DFT results

formula & symmetry & case & functional & remark & result & experimental value \\
\hline
Cs2SnI6 & Fm-3m & -1% uniaxial strain along [001] & DFT (LDA) & - & volume 40.4 Å^3/atom & unstrained Cs2SnI6 (Fm-3m): volume = 43.67 Å³/atom (293 K, diffraction) \\
tetragonal AlFeLa$_{2}$O$_{6}$ & P4/mmm, no. 123 & under 5 GPa & DFT (PBE) & - & net magnetic moment μ 0.25 μB/atom & - \\
hexagonal GaInSeTe & P-6m2, no. 187 & - & PBE+D3(BJ) & without LO-TO splitting & top zone-centre optical mode 288 cm⁻¹ & - \\
cubic strontium titanate & - & - & DFT (PBE) & without LO-TO splitting & top zone-centre optical mode 511 cm⁻¹ & highest zone-centre phonon = 546 cm⁻¹ (cubic perovskite, earlier experimental reports) \\
tetragonal InVO$_{4}$ (indium vanadate) & I4$_{1}$/a, no. 88 & fixed YVO$_{4}$ cell & DFT (PBEsol) & - & ⟨d$_{NN}$⟩ 1.835 angstrom; In-site bond length averaged over the 8 nearest neighbours 2.337 angstrom & - \\
orthorhombic AlB$_{7}$P$_{8}$ & Imm2, no. 44 & - & PBE+D3(BJ) & - & density 2.245 g/cm3; ⟨d$_{NN}$⟩ 1.882 angstrom; unit cell dimension a 3.274 angstrom; cell parameter along the b axis 27.50 angstrom; unit-cell edge length c 5.760 angstrom; d$_{avg}$ (P site to first-shell neighbours) 1.885 angstrom & - \\
TaGeC2 & P3m1 & P3m1 order with 12% unlike pairs & DFT (LDA) & - & E$_{f}$ 0.25 eV atom⁻¹ & - \\
trigonal Cu$_{2}$N$_{2}$Zr & P-3m1, no. 164 & - & DFT (PBEsol) & - & volume 10.8 Å^3/atom & - \\
trigonal CNTaTi & P3m1, no. 156 & - & optB86b-vdW & doubtful: it includes the strain energy of another functional's geometry & E$_{f}$ -0.95 eV atom⁻¹ & - \\
tetragonal ordered MnSe$_{0.25}$Te$_{0.75}$ & P4mm, no. 99 & (001) plane strained biaxially by +1% & r2SCAN+rVV10 & - & net magnetic moment μ 0.00 μB/atom & - \\
B2 RhAl & Pm-3m & - & DFT (PBE) & - & density of states N(E) averaged over approximately E$_{F}$ ± 0.2 eV 0.297 states/eV per atom; average Fermi velocity 5.397 10⁵ m/s & - \\
MnO & R-3m & - & DFT (PBE) & - & maximum local spin moment 4.216 μB & ordered moment = 4.45 μB (AF rB1 (rhombohedrally distorted B1), for Mn) \\
monoclinic HfMgO$_{7}$Si$_{2}$ & C2, no. 5 & +1.5% [010] uniaxial strain & DFT (PBE) & - & first-shell Hf bond distance (max.) 2.139 angstrom; mean transverse normal strain -0.462 % & - \\
monoclinic In$_{2}$N$_{4}$ScY & Cm, no. 8 & +1.5% shear, axes [001] and [010] & GLLB-SC & - & m$_{e}$* 0.19 m_e & - \\
tetragonal AlIn$_{2}$O$_{6}$Sc & P4/mmm, no. 123 & - & DFT (PBEsol) & - & E$_{f}$ -1.90 eV atom⁻¹ & - \\
hcp copper & - & (11-20) plane strained biaxially by +3% & GFN1-xTB (tight binding) & - & volume 14.5 Å^3/atom & unstrained Cu (Fm-3m): volume = 11.49 Å³/atom (180 K, diffraction) \\
tetragonal BiCs$_{2}$I$_{6}$Na & P4/mmm, no. 123 & P4/mmm ordering, 67% unlike pairs & PET-OMat-S (machine-learned potential) & - & volume 49.6 Å^3/atom & - \\
orthorhombic ordered W$_{0.25}$Mo$_{0.75}$Se$_{2}$ & Pmm2, no. 25 & +0.75% [100] uniaxial strain & rev-vdW-DF2 & - & unit cell dimension a 3.328 angstrom; cell parameter along the b axis 13.02 angstrom; unit-cell edge length c 5.712 angstrom; density 7.405 g/cm3; ⟨d$_{NN}$⟩ 2.539 angstrom; shortest center-to-vertex distance in the Mo coordination polyhedron 2.538 angstrom & - \\
Na2Nb3S6 & R32 & +1% uniaxial strain along [0001] & DFT (PBEsol) & - & energy difference ΔE with respect to the unstrained lattice 0.333 meV per atom; longitudinal stress in uniaxial tension (+) or compression (−) 0.810 GPa & - \\
rutile tungsten dioxide & - & - & PBE+rVV10L & - & theoretical band gap 0.00 eV & - \\
Ge2Sb2Te5 & Cm & +3% biaxial strain in the (001) plane & rev-vdW-DF2 & - & avg. in-plane stress (+ = tension) 2.211 GPa & - \\
HgZnS2 & P3m1 & - & PET-OMat-S (machine-learned potential) & - & volume 23.4 Å^3/atom & - \\
trigonal ordered WS$_{0.25}$Se$_{1.75}$ & P3m1, no. 156 & (0001) plane strained biaxially by -1% & PBE+D3(BJ) & - & theoretical lowest direct band-gap energy E$_{dir}$ 1.248 eV & - \\
Ga3AlN4 & Cm & +3% uniaxial strain along [001] & DFT (PBE) & - & theoretical band gap 2.35 eV & Al0.25Ga0.75N (alloy): optical gap = 4.2 eV (film, nanostructure, 10 K, approximate absorption edge, waveguide layer in GaN quantum dot heterostructure, photoluminescence excitation) \\